First-principles data

## Sr2PtO4 (Cmmm)
DFT (r2SCAN) results
remark: without LO-TO splitting
highest zone-center phonon frequency: 529 cm⁻¹

## Au4H4SeS3 (Cm), -1.6% biaxial strain in the (100) plane
r²SCAN+D3(BJ) results
remark: without LO-TO splitting
highest zone-center phonon frequency: 2522 cm⁻¹

## 3R-tungsten disulfide (R3m)
GFN1-xTB (tight binding) results
remark: doubtful: it relaxed to a cell whose proportions differ from the given one's by over 8%; without LO-TO splitting
highest zone-center phonon frequency: 445 cm⁻¹
lab value: WS2 (P63/mmc): highest zone-centre phonon 438 cm⁻¹ (at 300 K, by infrared reflectance, on a pressed pellet)

## PtB (platinum monoboride) (P6_3/mmc)
HSEsol results
remark: without LO-TO splitting
highest zone-center phonon frequency: 746 cm⁻¹

## VMo3Cu4Al4 (I4mm), at 4 GPa
DFT-PBEsol results
remark: without LO-TO splitting
highest zone-center phonon frequency: 330 cm⁻¹

## In2HfN2 (R-3m)
r²SCAN+D3(BJ) results
remark: without LO-TO splitting
highest zone-center phonon frequency: 598 cm⁻¹

## AgCd2InS4 (I-42m), -4.5% biaxial strain in the (001) plane, other dimensions held
DFT-PBEsol results
remark: without LO-TO splitting
highest zone-center phonon frequency: 351 cm⁻¹

## CaMgLa2 (Fm-3m)
DFT-PBEsol results
remark: without LO-TO splitting
highest zone-center phonon frequency: 181 cm⁻¹